Crystal & Symmetry & Case & experiment & Functional & Remark & Calculated band gap [eV] \\
\hline
CuSe & C2/m & - & - & r²SCAN+rVV10 & - & 0.00 \\
Al₂CO & R3̄m & under biaxial strain of +2.25% in the (101̄0) plane, other dimensions fixed & - & PBE0 & - & 2.18 \\
CuHg₂GaSe₂S₂ & P1 & - & - & HISS & - & 1.25 \\
Li4In3Ga & P4/mmm & - & - & HSE06 & - & 0.00 \\
Zn₃STe₂ & Imm2 & - & - & GW (G₀W₀@r²SCAN) & - & 2.17 \\
Sc₄Sb₂AsTe & Cmmm & constrained to the Sc₄Bi₂AsTe lattice & - & WC & - & 0.00 \\
AuPbTeF & P4/nmm & P = 6 GPa & - & HSE06 & - & 0.89 \\
Ba₂S₃ & P1̄ & - & - & DD-RSH-CAM & - & 3.07 \\
YRhPt & Imma & - & - & HSE06 & - & 0.00 \\
WTi₂ZrC₄ & R3m & - & - & HSE06 & - & 0.00 \\
PtNiGe₂Si₂ & R3̄m & uniaxial strain ε = -1.2% along [0001] & - & PBEsol & - & 0.00 \\
Y₃Sc₂InN₆ & P3m1 & - & - & HSE06 & - & 1.42 \\
Y₃PdAg₂ & P4/mmm & constrained to the Y₃PdZn₂ lattice & - & HSE06 & - & 0.00 \\
HfSnS₄ & P3̄m1 & constrained to the HfTiS₄ lattice & - & HSE06+D3(BJ) & - & 1.55 \\
MgYCu₂Si₂ & P3̄m1 & constrained to the MgYPt₂Si₂ lattice & - & HSE06 & - & 0.00 \\
BaScCuTe₃ & P2₁/m & - & - & HSE06 & - & 0.87 \\
TiSe3 & Cmcm & - & - & MVS & - & 0.00 \\
VSnS2Se2 & P-3m1 & - & - & HSE06 & doubtful & 0.47 \\
Cd₂MgSeTe₂ & C2 & - & - & DD-PBE0 & - & 0.95 \\
NbRh₅ & Cmmm & under biaxial strain of +2.4% in the (001) plane, other dimensions fixed & - & HSE06 & - & 0.00 \\
CuAlSe₂ & Pm & P = 0.5 GPa & CuAlSe2 (chalcopyrite, I-42d) at ambient pressure: band gap = 2.7 eV (direct) & HSE06+D3(BJ) & - & 2.04 \\
TiNb2Mn3 & P4/mmm & +1% uniaxial strain along [100], other dimensions held & - & r²SCAN+rVV10 & - & 0.00 \\
cubic antiperovskite Sr₃SiO & Pm3̄m & - & Sr3SiO (Pnma): optical gap = 0.84 eV (from a Tauc plot for a direct gap, at room temperature, by diffuse reflectance, on a pressed powder) & r²SCAN & doubtful: the gap is so narrow that the bands may be crossed or inverted & 0.08 \\
BaAgP & P6̄m2 & - & - & HSE06 & - & 0.70 \\